Simulation summary

AgCu5 (space group P4/mmm), at 20 GPa by HISS → calculated band gap 0.00 eV
Ti2CS (space group R3m) by HSE06 → calculated band gap 0.00 eV; vs experiment: Ti2CS (MAX phase, P63/mmc): band gap = 0 eV (a metal, no gap)
CuInSnS4 (space group I-4) by HSE06 → calculated band gap 1.86 eV; vs experiment: CuInSnS4 (I-4): band gap = 1.4 eV (nanostructure, UV-vis absorption)
CsK2Co3Se6 (space group C2/m) by r²SCAN → calculated band gap 1.02 eV
pyrochlore Lu2Ti2O7 (space group Fd-3m), +1% uniaxial strain along [001], other dimensions held by HSE06 → calculated band gap 4.30 eV
TiGeO4 (space group I41/a) by PBEsol → calculated band gap 2.65 eV
WTiSi3C5 (space group P3m1), -0.8% uniaxial strain along [11-20] by HISS → calculated band gap 0.00 eV
MgYInCu (space group F-43m), on the lattice of MgYAgCu by HSE06 → calculated band gap 0.00 eV
MgZn3Se2Te2 (space group P3m1), -3.6% biaxial strain in the (0001) plane, other dimensions held by GW (G0W0@r²SCAN) → calculated band gap 2.12 eV
Mg3Al2O6 (space group R3m) by DSH → calculated band gap 7.39 eV
HgPb2Sn2Te5 (space group Imm2) by LDA → calculated band gap 0.00 eV
ZrTa2NbSi2 (space group Cm) by HSE06 → calculated band gap 0.00 eV